First-principles data

Ti4InPb (space group Amm2) (1 + 1 superlattice) was studied in HSE06 (remark: doubtful: it includes the strain energy of another functional's geometry), where its E_f equals -0.12 eV per atom. Si2TaTi (space group Pmc21) (superlattice, 2/2 stacking) was studied in PBEsol, where its E_f equals -0.68 eV per atom. CaMgN3P (space group Cm) (superlattice, 1/1 stacking) was studied in PBEsol, where its median photon energy hν for optical transitions equals 7.844 eV. Ta4WRu (space group P4/mmm) was studied in PBEsol, where its atomic volume equals 16.5 Å3/atom. L12 Ir3Ti (space group Pm-3m) was studied in LDA, where its atomic volume equals 13.9 Å3/atom. Experimentally, it has a volume of 14.36 Å³/atom (diffraction). Within r2SCAN, BaSrMgZnN (space group Pmmm) (1 + 1 superlattice) is found to have a ρ of 4.226 g cm⁻³, an average nearest-neighbor distance of 2.625 angstrom, a lattice parameter a of 4.130 angstrom, a cell length b of 5.408 angstrom, a lattice constant c of 5.783 angstrom and an average distance d_avg from Ba to the 2 nearest atoms of 2.892 angstrom. Cd2SSe4Te (space group C2/m) (superlattice, 1/1 stacking) was studied in HSE06 (remark: doubtful: it includes the strain energy of another functional's geometry), where its E_f equals -0.11 eV per atom. Within r2SCAN+D3(BJ), HfTiV6 (space group P21/m) (superlattice, 2/2 stacking) is found to have an atomic volume of 14.6 Å3/atom. sphalerite-type cadmium selenide was studied in r2SCAN, where its compression modulus equals 52 GPa. As measured, CdSe (P63mc) has a bulk modulus of 53 GPa. Ga2IrLi2Ni2Ru (space group P-4m2) (superlattice, 1/1 stacking) was studied in RPA@r2SCAN, where its E_f equals -0.25 eV per atom. An ultrathin sheet of MnSeTe (parallel-stacked bilayer, Se on top of Te) was studied in PBEsol, where its DOS near EF (about ±0.2 eV) equals 0.561 states/eV per atom, its near-EF spin polarization equals 20.88 % and its largest local spin magnetic moment μ_spin equals 3.023 μ_B. CdHgOTe (space group I212121) (superlattice, 1/1 stacking) was studied in SevenNet-l3i5 (machine-learned potential) (remark: doubtful: it relaxed to a cell whose proportions differ from the given one's by over 8%), where its isotropic shear modulus μ (Hill approximation) equals 11.17 GPa, its Young's modulus E in the Hill approximation equals 31.56 GPa, its highest Γ-point phonon frequency of the simulation cell equals 359.4 1/cm, its νH equals 0.413, its speed of sound (longitudinal, polycrystalline) equals 3.161 km s⁻¹ and its polycrystalline shear wave velocity equals 1.218 km s⁻¹. Within MACE-MPA-0+D3(BJ) (machine-learned potential), As2GaIn (space group P3m1) (superlattice, 1/1 stacking) is found to have an atomic volume of 25.9 Å3/atom. Within WC, CoMoRhW (space group Pmmm) (superlattice, 1/1 stacking) is found to have a DOS near EF (about ±0.4 eV) of 0.772 states/eV per atom. Within rev-vdW-DF2, Ag4InBi (space group F-43m) (remark: doubtful: it includes the strain energy of another functional's geometry) is found to have an E_f of 0.02 eV per atom. Se2SrTe (space group P-421m) was studied in HSE06, where its atomic volume equals 27.7 Å3/atom. HInSnSr (space group P3m1) was studied in r2SCAN, where its atomic volume equals 24.8 Å3/atom. Within PBEsol, Ta2Zr2In2AlGa (space group P4mm) (1 + 1 superlattice) is found to have a compression modulus of 130 GPa. BaSrNi2S6 (space group P-6m2) (1 + 1 superlattice) was studied in r2SCAN, where its calculated band gap equals 0.00 eV. AsMoP (space group Pmc21) (superlattice, 1/1 stacking) was studied in r2SCAN, where its atomic volume equals 15.9 Å3/atom. Cd2SSe (space group P3m1) (superlattice, 3/3 stacking) was studied in PBEsol, where its atomic volume equals 26.5 Å3/atom. Within PBEsol, Hf2Mn4NbTa (space group P4/mmm) (superlattice, 1/1 stacking) is found to have an E_f of -0.21 eV per atom. AsO6SbU (space group C2/m) (superlattice, 2/2 stacking) was studied in HSE06+D3(BJ), where its harmonic average of the effective mass of holes over crystal directions equals 1.098 m₀. An ultrathin sheet of CdBr2 (cadmium bromide) (2L, θ = 0°, Br aligned over a deeper Br atom) was studied in r2SCAN+D3(BJ), where its E_vac − E_VBM equals 7.58 eV. BaH2In2Sn2Sr (space group Pm) (superlattice, 1/1 stacking) was studied in r2SCAN+D3(BJ) (remark: doubtful: it includes the strain energy of another functional's geometry), where its E_f equals -0.56 eV per atom. cubic BaNbO3 was studied in PBEsol+DMFT, where its largest screened d-shell local moment in the paramagnetic phase equals 0.197 μ_B, its max. d-shell μ_inst equals 1.488 μ_B and its quasiparticle mass enhancement equals 1.245. SnS2 (tin disulfide) (space group I-42d) was studied in PBEsol, where its calculated band gap equals 1.75 eV. As measured, SnS2 (2H, P-3m1) has a band gap of 2.2 eV (indirect). Within PET-OMat-S (machine-learned potential), C15 Mn2Zr is found to have an atomic volume of 14.5 Å3/atom. rutile germania was studied in MGGAC, where its calculated band gap equals 3.12 eV. Experimentally, GeO2 (P42/mnm) has a band gap of 4.68 eV (rutile, 10 K, optical absorption). Within LDA+SOC, AlHfZr (space group Amm2) (superlattice, 1/1 stacking) is found to have a DOS near EF (about ±0.4 eV) of 0.895 states/eV per atom. Within PBEsol, Nb6TlIn (space group P-4m2) (2 + 2 superlattice) is found to have a DOS near EF (about ±0.4 eV) of 1.275 states/eV per atom. BCuHg2S2Se2 (space group C2) (superlattice, 1/1 stacking) was studied in MACE-MPA-0+D3(BJ) (machine-learned potential), where its E_f equals -0.22 eV per atom.